Calculated properties

crystal	symmetry	case	theory	remark	result	measured
tetragonal SrZnSb2	P4/nmm	-	r2SCAN meta-GGA	doubtful	D(E) averaged from about 0.4 eV below to about 0.4 eV above E_F 0.136 states/eV per atom	-
rhombohedral CdZn6S7	R3m	mercury incorporated on the zinc sublattice (site 2 of 6), site fraction 1/18	DFT (PBEsol)	-	theoretical width of the largest electronic gap close to E_F 1.449 eV; theoretical energy separation between the highest filled and lowest empty states 1.449 eV	-
Cu2HgSiSe4	Pmn21	Pb substituting for Cu, 1 in 8	HSE06 hybrid DFT	-	theoretical width of the largest electronic gap close to E_F 0.908 eV; theoretical energy separation between the highest filled and lowest empty states 0.000 eV	-
rhombohedral Sc4Co15NiAl4	R3m	-	r2SCAN meta-GGA	-	D(E) averaged from about 0.4 eV below to about 0.4 eV above E_F 0.867 states/eV per atom; spin polarisation near the Fermi level -43.90 %; highest spin magnetic moment among all atomic sites 1.721 μB	-
ScInN2	Pmc21	(010) surface, 6.1 Å film	HISS	-	theoretical bandgap 2.75 eV	-
tetragonal YbNi2Ge2	I4/mmm	neutral boron in an interstitial position, 25-atom host supercell, chemical potentials taken from the elemental phases	AM05	doubtful: it includes the strain energy of another functional's geometry	formation energy 1.42 eV	-
monoclinic AgCrTiS4	P2	-	DFT (PBEsol)	doubtful: the moment doesn't fit the electron count, so bands are partly filled on this k-mesh	theoretical energy separation between the highest filled and lowest empty states 0.000 eV	-
Sr2Zn3O5	-	(010) film, about 8 Å thick (on the ordered crystal's own axes), with Hg for the outermost Zn	HSE06 hybrid DFT	-	ionization potential 5.14 eV	-
hexagonal Mg2RuGa(10-10) surface	P6_3/mmc	7.5 Å slab	HSE06 hybrid DFT	doubtful: it includes the strain energy of another functional's geometry	surface energy per unit area 1.48 J/m²	-
tetragonal Rh4Ni(101) surface	I4/m	9.4 Å slab	r2SCAN meta-GGA	-	D(E) averaged from about 0.2 eV below to about 0.2 eV above E_F 1.577 states/eV per atom	-
monoclinic PtNi3Ge4	Pm	copper incorporated on the nickel sublattice (site 2 of 3), 8.33% Cu-doped	MS0	-	D(E) averaged from about 0.4 eV below to about 0.4 eV above E_F 0.330 states/eV per atom	-
rock-salt ScN	Fm-3m	tantalum incorporated on the scandium sublattice, site fraction 1/16	r2SCAN meta-GGA	-	D(E) averaged from about 0.4 eV below to about 0.4 eV above E_F 0.117 states/eV per atom	-
cubic Ba2MgUO6	Fm-3m	neutral missing barium atom, 40-atom host supercell, chemical potentials taken from the elemental phases	DFT (PBEsol)	-	formation energy 8.38 eV	-
orthorhombic inverse perovskite Sr3SiO(001) surface	-	7.0 Å slab	SevenNet-0 (machine-learned potential)	-	surface energy per unit area 0.27 J/m²	-
hexagonal CaYS2	P6_3/mmc	strontium incorporated on the calcium sublattice, site fraction 1/8	r2SCAN+SOC	doubtful: it includes the strain energy of another functional's geometry	substitutional energy 0.04 eV	-
tetragonal Sr4Mg3Al	P4/mmm	neutral magnesium antisite on the strontium site (8-fold site), 32-atom supercell	DFT (PBEsol)	-	D(E) averaged from about 0.4 eV below to about 0.4 eV above E_F 0.791 states/eV per atom	-
Co2Pt	-	(001) film, approx. thickness 11 Å, Ni instead of the outermost Co	DFT-LDA	-	D(E) averaged from about 0.2 eV below to about 0.2 eV above E_F 1.325 states/eV per atom; spin polarisation near the Fermi level -51.13 %; highest spin magnetic moment among all atomic sites 1.745 μB	-
trigonal LiLuTe2	P-3m1	neutral hydrogen in an interstitial position, 36-atom host supercell, chemical potentials taken from the elemental phases	PBEsol+D3(BJ)	doubtful: it includes the strain energy of another functional's geometry	formation energy 0.94 eV	-
tetragonal CrIr4(001) surface	I4/m	9.4 Å slab	DFT (PBEsol)	-	net magnetization 0.26 Bohr magnetons per atom	-
orthorhombic Nb2TiVS2O6	Amm2	-	MS0	-	D(E) averaged from about 0.4 eV below to about 0.4 eV above E_F 0.117 states/eV per atom; spin polarisation near the Fermi level 14.37 %; highest spin magnetic moment among all atomic sites 1.832 μB	-
monoclinic SrO2(010) surface	C2/c	7.6 Å slab	mBEEF	-	ionization potential 3.98 eV	-
Fe2PdNi6	-	(001) film, about 7 Å thick (on the ordered crystal's own axes), with Pt for the outermost Ni	DFT-LDA	-	electron work function 4.86 eV	-
MnPt3O6	Cmmm	neutral O interstitial, 30-atom cell, from the pure elements	AM05	not the ground state; doubtful: it includes the strain energy of another functional's geometry	formation energy 2.13 eV	-
hexagonal Ag3Sb	P6_3/mmc	-	r2SCAN+rVV10	-	formation energy from the elements 0.04 eV per atom	Ag3Sb (Pmm2): formation enthalpy 1.13 kJ/mol, or 0.002928 eV/atom (powder, EMF of galvanic cells against temperature)